DFT results

compound & space group & functional & calculated E$_{gap}$ [eV] & measured \\
\hline
Zr2CN & P63/mmc & PBEsol & 0.00 & - \\
Al$_2$O$_5$Ti & Cc & HSE06 & 4.97 & - \\
Al$_2$BeO$_4$ & Fd$\bar{3}$m & HSE06 & 8.64 & Al2BeO4 (Pnma): band gap = 9.0 eV (single crystal, 300 K, estimate from VUV reflection and luminescence excitation spectra) \\
MnGe2O6 & P42/mnm & HSE06 & 3.00 & - \\
Ge$_3$La$_4$ & I$\bar{4}$3d & HSE06 & 0.00 & - \\
BeSi3As2 & I-4m2 & DD-RSH-CAM with spin-orbit coupling & 1.03 & - \\
Cs$_4$Ge$_2$Hg$_3$Se$_{12}$Zn$_3$ & C2 & HSE06 & 1.71 & - \\
BeN$_2$Zr & P3m1 & G0W0 with spin-orbit coupling & 3.08 & - \\